DFT results

A neutral interstitial lithium atom (Liᵢ) in SrMgSe₂ (R3̄m) (biaxially strained by -1.5% in the (0001) plane ({111} in cubic notation), cell of 28 atoms) was studied in PBE+D3(BJ), where its calculated maximum gap around the Fermi energy equals 2.330 eV and its calculated energy of the lowest unoccupied state relative to the highest occupied state equals 0.000 eV.
Within GGA-PBEsol, As substituting for Se (site 2 of 2) in Cd3SeTe2 (P3m1) (1 in 6) is found to have a calculated maximum gap around the Fermi energy of 0.259 eV and a calculated energy of the lowest unoccupied state relative to the highest occupied state of 0.000 eV.
Within revPBE+D3(BJ), MgZn₂O₃ (Pmm2) is found to have a calculated maximum gap around the Fermi energy of 1.573 eV and a calculated energy of the lowest unoccupied state relative to the highest occupied state of 1.573 eV. As measured, MgZn2O3 (alloy, P63mc) has a band gap of 3.99 eV (film, optical transmission).
Aluminum-site lead (Pb_Al) (site 8 of 8) in Al₈Se₇S (Cm) (1-in-16 replacement) was studied in PBE+D3, where its calculated maximum gap around the Fermi energy equals 0.462 eV and its calculated energy of the lowest unoccupied state relative to the highest occupied state equals 0.000 eV.